Mg2SiO4 (P-3m1), -3% biaxial strain in the (10-10) plane; PET-OMat-S+D3(BJ) (machine-learned potential); min. optical phonon freq. at Γ (imag. as negative) 141.1 1/cm
hafnium zirconium nitride HfZr5N6 (P2/m, #10), +2.4% biaxial (001) strain at constant perpendicular cell length; r²SCAN; calculated Eg 0.00 eV
tetragonal calcium titanate perovskite, -1% biaxial strain parallel to (001); GGA-PBE; a 5.355 angstrom; unit-cell edge length c 7.880 angstrom; calculated density 3.996 g/cm³; ⟨dNN⟩ 2.050 angstrom; shortest Ca nearest-neighbour distance 2.433 angstrom; maximum first-shell Ca–neighbour separation r_max 2.678 angstrom [measured: unstrained CaTiO3 (I4/mcm): a = 5.498, c = 7.783 Å (298 K, diffraction); unstrained CaTiO3 (perovskite, Pnma): density 4.0439 g/cm³ (X-ray)]
ordered Hf0.4Zr0.6O2 (R-3m, #166); GGA-PBE; ΔEf -3.42 eV per atom
intermetallic BaMnSn2 (I4/mmm, #139); GGA-PBEsol; calculated density 6.086 g/cm³; ⟨dNN⟩ 2.979 angstrom; a 4.440 angstrom; ⟨dNN⟩ (Sn site, 4-fold coordination) 2.888 angstrom
ordered CeTe0.5S0.5 (P4/mmm, #123), -0.5% biaxial strain parallel to (100); PET-OMat-S (machine-learned potential); strain energy per atom 0.394 meV per atom; avg. in-plane stress (+ = tension) -0.459 GPa
hexagonal cadmium telluride; GW (G0W0@PBE); calculated Eg 1.53 eV [measured: CdTe (wurtzite, P63mc): band gap 1.53 eV (nanostructure, micro-photoluminescence)]
Sr4MoWCr2O12 (I4/mmm, #139); DFT-LDA (remark: not the ground state); DOS within ~0.4 eV of EF 0.328 states/eV per atom; spin polarization near the Fermi level 28.13 %; maximum site-projected spin moment 2.083 Bohr magnetons